Calculated properties

1. Cu3Au-type HfRh3, -3.6% isotropic strain within the (001) plane: DFT-PBEsol volume 14.3 Å³/atom; vs observed: unstrained HfRh3 (Pm-3m): volume 14.96 Å³/atom (diffraction)
2. SiC (silicon carbide) in P-6m2: DFT-PBEsol volume 8.9 Å³/atom; vs observed: SiC (R3m): volume 10.36 Å³/atom (diffraction)
3. wurtzite zinc selenide in P63mc, +3% isotropic strain within the (0001) plane: vdW-DF-cx volume 24.2 Å³/atom; vs observed: unstrained ZnSe (P63mc): volume 22.39 Å³/atom (diffraction)
4. zinc-blende GaBi in F-43m: PBEsol+SOC volume 32.2 Å³/atom
5. Ni2BiBr in R-3m, pressure: 2 GPa: DFT-r2SCAN volume 18.1 Å³/atom
6. LaPd2Ge2 in I4/mmm: DFT-r2SCAN volume 19.5 Å³/atom
7. Ti2Re2Se7Te in Pm: PBE+D3(BJ) volume 20.7 Å³/atom
8. WMo3Te8 in Pm, +1% isotropic strain within the (001) plane: PBE+D3(BJ) volume 24.4 Å³/atom
9. Sb2InP3 in P-6m2: DFT-PBEsol volume 25.9 Å³/atom
10. wurtzite gallium antimonide in P63mc, +1% isotropic strain within the (10-10) plane: PET-OMat-S (machine-learned potential) volume 30.5 Å³/atom
11. HfPtSe2Te2 in P2/m, pressure: 2 GPa: PBE+D3(BJ) volume 23.7 Å³/atom
12. CLYC (CLYC): DFT-PBE volume 29.9 Å³/atom; vs observed: volume 28.82 Å³/atom (diffraction)
13. Hf4WSi5 in R-3m, pressure: 6 GPa: MACE-MPA-0 (machine-learned potential) volume 17.4 Å³/atom
14. Sr5V2Cr3O14 in P1: PBE+U volume 13.8 Å³/atom
15. Re2MoO9 in I4/mmm, I4/mmm-type order, 67% pairs of dissimilar atoms: PET-OMat-S (machine-learned potential) volume 13.7 Å³/atom
16. MoReS6 in P4/m, pressure: 8 GPa: SevenNet-l3i5 (machine-learned potential) volume 19.8 Å³/atom